Calculated properties

PET-OMAD-S (machine-learned potential) gives GaIn2AlN4 (#82) (remark: without LO-TO splitting) an ω_max(Γ) of 662 cm-1.
PBEsol gives Mg6Ga3Si2Ge (#5) (-1.6% biaxial strain in the (001) plane) (remark: without LO-TO splitting) an ω_max(Γ) of 347 cm-1.
r2SCAN+D3(BJ) predicts that RbBa2TaO5 (#71) (remark: without LO-TO splitting) has an ω_max(Γ) of 688 cm-1.
PBEsol predicts that K2PbCl6 (P-3m1) (remark: without LO-TO splitting) has an ω_max(Γ) of 269 cm-1.
LDA predicts that InSb3N2As2 (#156) (remark: doubtful: it relaxed to a cell whose proportions differ from the given one's by over 8%; without LO-TO splitting) has an ω_max(Γ) of 524 cm-1.
vdW-DF2 predicts that Mg2Al2Te4Se (#164) (+1% uniaxial strain along [1-100]) (remark: without LO-TO splitting) has an ω_max(Γ) of 367 cm-1.
HSE06 predicts that Sc2C (P-3m1) (+1% biaxial strain in the (0001) plane, other dimensions held) (remark: without LO-TO splitting) has an ω_max(Γ) of 455 cm-1.
PET-OMAD-S (machine-learned potential) predicts that WPt2Al (#123) (remark: without LO-TO splitting) has an ω_max(Γ) of 321 cm-1.
r2SCAN+D3(BJ) gives 3R-TaSe2 (#160) (+3% shear strain between [1-100] and [11-20]) (remark: without LO-TO splitting) an ω_max(Γ) of 255 cm-1.
PBEsol predicts that Au2HgSiSe2Te2 (Fmm2) (remark: without LO-TO splitting) has an ω_max(Γ) of 349 cm-1.
PBEsol gives Sc3CuNi2 (#123) (remark: without LO-TO splitting) an ω_max(Γ) of 267 cm-1.
PET-MAD-S 1.6 (machine-learned potential) predicts that V2Al (#63) (+3% biaxial strain in the (010) plane, other dimensions held) (remark: without LO-TO splitting) has an ω_max(Γ) of 363 cm-1.
PET-OMAD-S (machine-learned potential) gives V3Ru (Pm-3n) (remark: without LO-TO splitting) an ω_max(Γ) of 331 cm-1.
Stillinger-Weber (force field) predicts that Cd3HgS2Se2 (#160) (remark: without LO-TO splitting) has an ω_max(Γ) of 357 cm-1.
PBEsol predicts that CsKIn2O2 (Cm) (remark: without LO-TO splitting) has an ω_max(Γ) of 378 cm-1.
PBEsol gives Au2AgIn2Sn (#115) (-2.25% biaxial strain in the (001) plane) (remark: without LO-TO splitting) an ω_max(Γ) of 158 cm-1.
MACE-MPA-0 (machine-learned potential) predicts that FeCo2PdN (#123) (+3.38% shear strain between [110] and [001]) (remark: without LO-TO splitting) has an ω_max(Γ) of 421 cm-1.
rigid-ion Morse (force field) gives α-quartz SiO2 (P3221) (+2.25% shear strain between [1-100] and [0001]) (remark: without LO-TO splitting) an ω_max(Γ) of 1059 cm-1. In the lab, unstrained SiO2 (P3221) shows a highest zone-centre phonon of 1157 cm⁻¹ (1.5 K, infrared reflectivity fit).
PET-MAD-S 1.6 (machine-learned potential) gives In2PSb (#160) (remark: without LO-TO splitting) an ω_max(Γ) of 318 cm-1.
PBEsol predicts that SrAgSi (#194) (on the lattice of SrCuSi) (remark: without LO-TO splitting) has an ω_max(Γ) of 387 cm-1.
LDA predicts that rock-salt SnSe (-1.5% uniaxial strain along [111]) (remark: without LO-TO splitting) has an ω_max(Γ) of 54 cm-1.
HSE06 predicts that PdCuIn2 (#225) (remark: without LO-TO splitting) has an ω_max(Γ) of 138 cm-1.
HSE06 gives AgNaSn2Cl6 (#146) (remark: without LO-TO splitting) an ω_max(Γ) of 265 cm-1.
r2SCAN gives Ti4CN3 (Cmmm) (remark: without LO-TO splitting) an ω_max(Γ) of 691 cm-1.
PET-OMAD-S (machine-learned potential) predicts that Ti3CN2 (I4/mmm) (remark: without LO-TO splitting) has an ω_max(Γ) of 654 cm-1.
PBEsol predicts that CaPb2MoO6 (#12) (remark: without LO-TO splitting) has an ω_max(Γ) of 756 cm-1.
CHGNet 0.3.0 (machine-learned potential) gives Mn (#166) (at 15 GPa) (remark: without LO-TO splitting) an ω_max(Γ) of 230 cm-1.
r2SCAN predicts that InGaPSb (#25) (+2% biaxial strain in the (100) plane) (remark: without LO-TO splitting) has an ω_max(Γ) of 295 cm-1.
SG4 gives Na4BaBi2 (#166) (remark: without LO-TO splitting) an ω_max(Γ) of 187 cm-1.
PBEsol predicts that MoAl5 (#38) (remark: without LO-TO splitting) has an ω_max(Γ) of 347 cm-1.
HSE06 gives cuprite (Cu2O) (+4.5% shear strain between [110] and [001]) (remark: without LO-TO splitting) an ω_max(Γ) of 631 cm-1. Experiment gives unstrained Cu2O (Pn-3m) a highest zone-centre phonon of 79 meV (Γ4- (Γ15-) mode).
r2SCAN gives ZrAuZn4 (P6/mmm) (+0.8% biaxial strain in the (11-20) plane) (remark: without LO-TO splitting) an ω_max(Γ) of 223 cm-1.